First-principles data

At the PET-OMAD-S (machine-learned potential) level, rock-salt InP (space group Fm-3m) shows a volume of 20 Å^3/atom. When InP (F-43m) is measured, the volume is 25.03 Å³/atom (diffraction).

At the PET-OMat-S (machine-learned potential) level, CaMn2NP (space group Cmcm) shows a volume of 13 Å^3/atom.

According to PET-MAD-S 1.6 (machine-learned potential), HfTiRuPtSb2 (space group Cc) (uniaxially strained by +1.6% along [010]) has a volume of 20 Å^3/atom.

At the r2SCAN+rVV10 level, LaCo2Ge2 (space group I4/mmm) shows a volume of 17 Å^3/atom.

At the OFR2 level, Ti2RuNiAl2 (space group P-6m2) shows a volume of 14 Å^3/atom.

According to DFT (r2SCAN), Nb3Ru6MnFe2 (space group Immm) has a volume of 15 Å^3/atom.

According to TM, Sc2BiO2 (space group I4/mmm) has a volume of 17 Å^3/atom.

According to SG4, Sr2ZnCd3Ge2Si2 (space group C2) has a volume of 22 Å^3/atom.

At the MS-B86bl level, ZrIrZnIn (space group F-43m) shows a volume of 17 Å^3/atom.

According to r2SCAN+D3(BJ), VSn2S3Se3 (space group R3) (under biaxial strain of +1.2% in the (0001) plane) has a volume of 23 Å^3/atom.

At the vdW-DF-C09 level, Ga2InNSbAs (space group Cm) shows a volume of 22 Å^3/atom.

According to mBEEF, Hf2Mo (space group P4/mmm) has a volume of 19 Å^3/atom.

At the hybrid DFT (HSE06) level, Cr2Mn3Al (space group P4/mmm) (at a pressure of 5 GPa) shows a volume of 11 Å^3/atom.

According to DFT (PBEsol), YPbGe (space group Pm) has a volume of 24 Å^3/atom.

At the DFT (r2SCAN) level, Cd3Al3Sb2AsSe3 (space group Cm) shows a volume of 28 Å^3/atom.

According to r2SCAN+D3(BJ)-ATM, LaLu3O4F4 (space group Imm2) has a volume of 14 Å^3/atom.

At the TPSS level, Ba3CaH4N4 (space group I4mm) shows a volume of 16 Å^3/atom.

At the DFT (r2SCAN) level, CdZn2SeTe2 (space group Imm2) shows a volume of 29 Å^3/atom.

At the DFT (PBEsol) level, ScInCO (space group R-3m) shows a volume of 14 Å^3/atom.

At the MACE-MPA-0 (machine-learned potential) level, Li2BaCaSbAs (space group C2/m) shows a volume of 26 Å^3/atom.

At the MACE-MPA-0 (machine-learned potential) level, Mg2AlGa3O8 (space group R-3m) shows a volume of 10 Å^3/atom.

At the DFT (r2SCAN) level, D022 VPt3 (under biaxial strain of +2% in the (100) plane) shows a volume of 15 Å^3/atom. Experiment gives unstrained VPt3 (I4/mmm) a volume of 14.58 Å³/atom (diffraction).

According to r2SCAN+rVV10, InAl2GaO6 (space group Cm) has a volume of 11 Å^3/atom.

According to hybrid DFT (HSE06), Cs2KRbAu4Se4 (space group Imm2) has a volume of 36 Å^3/atom.